PBEsol gives RuC2 in Pmmn an E<sub>form</sub> of 0.51 eV atom⁻¹.

rev-vdW-DF2 predicts that Td-WSe2 in Pmn21 (remark: doubtful: it includes the strain energy of another functional's geometry) has an E<sub>form</sub> of -0.44 eV atom⁻¹. Experiment gives WSe2 (P63/mmc) a formation enthalpy of -185.3 kJ/mol (298 K).

TPSS gives Tl3VSe2S2 in Fmm2 (remark: doubtful: it includes the strain energy of another functional's geometry) an E<sub>form</sub> of -0.56 eV atom⁻¹.

PBE+D3(BJ) gives AlInO<sub>3</sub> in C2/m an E<sub>form</sub> of -2.29 eV atom⁻¹.

PBE predicts that CdPbCs<sub>2</sub>Cl<sub>6</sub> in P4/mmm (remark: doubtful: it includes the strain energy of another functional's geometry) has an E<sub>form</sub> of -1.54 eV atom⁻¹.

PET-MAD-S 1.6 (machine-learned potential) predicts that AlIn<sub>2</sub>As<sub>3</sub> in I-4m2 has an E<sub>form</sub> of -0.45 eV atom⁻¹.

rev-vdW-DF2 predicts that ordered GeSe<sub>0.75</sub>S<sub>0.25</sub> in R3m has an E<sub>form</sub> of -0.28 eV atom⁻¹.

vdW-DF-cx gives GeBi<sub>2</sub>Te<sub>4</sub> in R-3m an E<sub>form</sub> of -0.21 eV atom⁻¹. In experiments on GeBi2Te4 (R-3m), the formation enthalpy is -149.8 kJ/mol, or -0.2218 eV/atom (powder, 298 K, EMF of concentration cells).

r²SCAN+D3(BJ) gives ordered GaS<sub>0.5</sub>Se<sub>0.5</sub> in P-6m2 an E<sub>form</sub> of -0.75 eV atom⁻¹.

PBE gives Cd<sub>3</sub>Se<sub>2</sub>S in Imm2 an E<sub>form</sub> of -0.62 eV atom⁻¹.

PBEsol gives a 2D sheet of ordered In<sub>0.5</sub>Ga<sub>0.5</sub>Se an E<sub>form</sub> of -0.50 eV atom⁻¹.

PBEsol predicts that ZnCdSSe in R3m has an E<sub>form</sub> of -0.66 eV atom⁻¹.

PBEsol predicts that w-BN in P63mc has an E<sub>form</sub> of -1.37 eV atom⁻¹. Experimentally, it has a formation enthalpy of -262 kJ/mol, or -1.36 eV/atom (w-BN (wurtzitic), 298 K, derived from measured w-BN to h-BN transformation enthalpy, differential scanning calorimetry).

PBE gives NiFeMn in I4mm (remark: not the ground state) an E<sub>form</sub> of 0.06 eV atom⁻¹.

MACE-MPA-0 (machine-learned potential) predicts that Al<sub>2</sub>GaInP<sub>2</sub>N<sub>2</sub> in Pm has an E<sub>form</sub> of -0.46 eV atom⁻¹.

r²SCAN gives Ge<sub>2</sub>Sb<sub>2</sub>Se<sub>2</sub>Te<sub>3</sub> in Cm (remark: doubtful: it includes the strain energy of another functional's geometry) an E<sub>form</sub> of -0.09 eV atom⁻¹.

MACE-MPA-0 (machine-learned potential) predicts that ordered Sn<sub>0.5</sub>Ge<sub>0.5</sub>O<sub>2</sub> in P2<sub>1</sub>/c has an E<sub>form</sub> of -1.77 eV atom⁻¹.

SevenNet-0 (machine-learned potential) gives BaSrTiNbO6 in Pmmm an E<sub>form</sub> of -2.98 eV atom⁻¹.

rev-vdW-DF2 predicts that a sheet of CoSb2Te4 in R-3m (1 layer) has an E<sub>form</sub> of 0.03 eV atom⁻¹.

vdW-DF gives a 2D sheet of ordered GeS<sub>0.5</sub>Se<sub>0.5</sub> in Pmc2<sub>1</sub> (number of layers: 1) (remark: doubtful: it includes the strain energy of another functional's geometry) an E<sub>form</sub> of -0.22 eV atom⁻¹.

PBE gives corundum-type Ti2O3 in R-3c an E<sub>form</sub> of -2.87 eV atom⁻¹. In experiments on it, the formation enthalpy is -1520 kJ/mol, or -3.151 eV/atom (298 K).

LDA gives half-Heusler BiPtLu an E<sub>form</sub> of -1.01 eV atom⁻¹.

r²SCAN gives NbAsI in Cm (remark: doubtful: it includes the strain energy of another functional's geometry) an E<sub>form</sub> of -0.34 eV atom⁻¹.

PBEsol gives L12 Ni<sub>3</sub>Mn in Pm-3m (remark: doubtful: it includes the strain energy of another functional's geometry) an E<sub>form</sub> of -0.08 eV atom⁻¹.

optB86b-vdW gives Sn2GeSeTe2 in P3m1 (remark: doubtful: it includes the strain energy of another functional's geometry) an E<sub>form</sub> of -0.30 eV atom⁻¹.

SevenNet-0 (machine-learned potential) gives AuAg in R-3m an E<sub>form</sub> of -0.04 eV atom⁻¹. Experimentally, Ag0.5Au0.5 (alloy, Fm-3m) has a formation enthalpy of -0.95 kcal/mol (solid solution).

PBEsol gives WHfO<sub>4</sub> in P4/mmm an E<sub>form</sub> of -2.54 eV atom⁻¹.

LDA predicts that Li2CuAgGa4S8 in Amm2 (remark: doubtful: it includes the strain energy of another functional's geometry) has an E<sub>form</sub> of -0.88 eV atom⁻¹.

PBE predicts that NbTa<sub>2</sub>C<sub>3</sub> in I4/mmm (remark: doubtful: it includes the strain energy of another functional's geometry) has an E<sub>form</sub> of -0.64 eV atom⁻¹.

MACE-MPA-0 (machine-learned potential) predicts that Si<sub>8</sub>GeC<sub>5</sub>Sn<sub>2</sub> in P3m1 has an E<sub>form</sub> of 0.55 eV atom⁻¹.

LAK gives Rh<sub>2</sub>S<sub>3</sub> in R-3c (remark: doubtful: it includes the strain energy of another functional's geometry) an E<sub>form</sub> of -0.66 eV atom⁻¹. Experimentally, Rh2S3 (Pbcn) has a formation enthalpy of -260 kJ/mol (298 K, thermochemical tables).

vdW-DF2 predicts that a sheet of WMoO6 in Amm2 (1 layer) (remark: doubtful: it includes the strain energy of another functional's geometry) has an E<sub>form</sub> of -2.23 eV atom⁻¹.